At the HSE06 level, Ag<sub>2</sub>GeS<sub>3</sub> (Cmc2<sub>1</sub>) shows a computed E<sub>g</sub>^dir of 1.80 eV. Experiment gives Ag2GeS3 (Cmc21) a smallest direct gap of 2.13 eV (powder, UV-vis diffuse reflectance).
According to r2SCAN, LuRbF<sub>4</sub> (P4/mbm) has a computed E<sub>g</sub>^dir of 5.75 eV.
According to HSE06, Bi<sub>2</sub>GeSe<sub>4</sub> (R3m) has a computed E<sub>g</sub>^dir of 0.46 eV.
At the HSE06 level, AgNaCl<sub>2</sub> (P4/mmm) shows a computed E<sub>g</sub>^dir of 4.90 eV.
At the HSE06 level, LiSrP (P63/mmc) shows a computed E<sub>g</sub>^dir of 2.17 eV.
At the PBEsol level, Mg<sub>2</sub>LiNaH<sub>6</sub> (R3) shows a computed E<sub>g</sub>^dir of 3.97 eV.
According to HSE06, KCl<sub>2</sub>F (P-6m2) has a computed E<sub>g</sub>^dir of 4.33 eV, a calculated density of 1.80 g/cm³ and a formation energy ΔE<sub>cp</sub> relative to the most competing phases of 22 meV atom⁻¹.
According to HSE06, SrPbAlNbO6 (Imm2) has a computed E<sub>g</sub>^dir of 0.53 eV.
According to HSE06, Nb<sub>2</sub>O<sub>5</sub> (I4<sub>1</sub>/amd) has a computed E<sub>g</sub>^dir of 3.63 eV. As measured, Nb2O5 (orthorhombic T-phase, Pbam) has a band gap of 3.42 eV (powder, UV-vis spectroscopy).
According to HSE06, AgLi<sub>5</sub>As<sub>2</sub> (P-4m2) has a computed E<sub>g</sub>^dir of 1.60 eV, a calculated density of 4.10 g/cm³ and a formation energy ΔE<sub>cp</sub> relative to the most competing phases of 25 meV atom⁻¹.
At the HSE06 level, Ta<sub>4</sub>CdMg<sub>7</sub>O<sub>18</sub> (P3) shows a computed E<sub>g</sub>^dir of 5.47 eV.
According to HSE06, ZrCaB<sub>2</sub>O<sub>6</sub> (C2/m) has a computed E<sub>g</sub>^dir of 5.76 eV.
At the r2SCAN level, Ga<sub>3</sub>Ir (P4<sub>2</sub>/mnm) shows a computed E<sub>g</sub>^dir of 0.19 eV.
According to r2SCAN+D4, HgBrF (P-3m1) has a computed E<sub>g</sub>^dir of 1.77 eV.
According to HSE06, AlKH<sub>4</sub> (Cmcm) has a computed E<sub>g</sub>^dir of 3.49 eV.
According to HSE06, ThNCl (P4/nmm) has a computed E<sub>g</sub>^dir of 3.92 eV.
According to HSE06, BiCs<sub>3</sub> (Fm-3m) has a computed E<sub>g</sub>^dir of 1.40 eV.
According to HSE06, AuCs (Fm-3m) has a computed E<sub>g</sub>^dir of 2.64 eV, a calculated density of 5.29 g/cm³ and a formation energy ΔE<sub>cp</sub> relative to the most competing phases of 12 meV atom⁻¹. As measured, AuCs (CsCl type, Pm-3m) has a density of 7.065 g/cm³.
According to HSE06, BaO (P6<sub>3</sub>/mmc) has a computed E<sub>g</sub>^dir of 3.49 eV. In the lab, BaO (NaCl type, Fm-3m) shows a smallest direct gap of 3.98 eV (single crystal, 2 K, direct gap at X point).
According to r2SCAN, ScNaF<sub>4</sub> (P4/nbm) has a computed E<sub>g</sub>^dir of 6.23 eV.
According to r2SCAN+rVV10, MoMgTeO<sub>6</sub> (P2<sub>1</sub>2<sub>1</sub>2) has a computed E<sub>g</sub>^dir of 3.39 eV.
At the HSE06 level, Na2ZrF6 (P-31m) shows a computed E<sub>g</sub>^dir of 9.36 eV.
According to HSE06, LaPbO<sub>2</sub>Cl (P2<sub>1</sub>/m) has a computed E<sub>g</sub>^dir of 4.41 eV.
At the HSE06 level, orthorhombic perovskite NbRbO<sub>3</sub> shows a computed E<sub>g</sub>^dir of 4.99 eV, a calculated density of 5.41 g/cm³ and a formation energy ΔE<sub>cp</sub> relative to the most competing phases of 72 meV atom⁻¹.
At the HSE06 level, CrLaSrS<sub>4</sub> (I4mm) shows a computed E<sub>g</sub>^dir of 2.10 eV.
According to HSE06, CuNa<sub>5</sub>O<sub>2</sub>Te (P4/mmm) has a computed E<sub>g</sub>^dir of 2.88 eV.
At the HSE06 level, SrB<sub>2</sub>H<sub>8</sub> (R-3) shows a computed E<sub>g</sub>^dir of 7.44 eV.
According to HSE06, NH4AgMoS4 (I-4) has a computed E<sub>g</sub>^dir of 2.34 eV.
At the HSE06 level, IrSBr (Pmmn) shows a computed E<sub>g</sub>^dir of 1.14 eV.
At the HSE06 level, TlIn3I2Br2 (P21/m) shows a computed E<sub>g</sub>^dir of 1.78 eV.
At the HSE06 level, (NF3)(BrF5) (Cmc21) shows a computed E<sub>g</sub>^dir of 5.58 eV.
According to HSE06, MgCu<sub>2</sub>SiTe<sub>4</sub> (P-42m) has a computed E<sub>g</sub>^dir of 0.74 eV.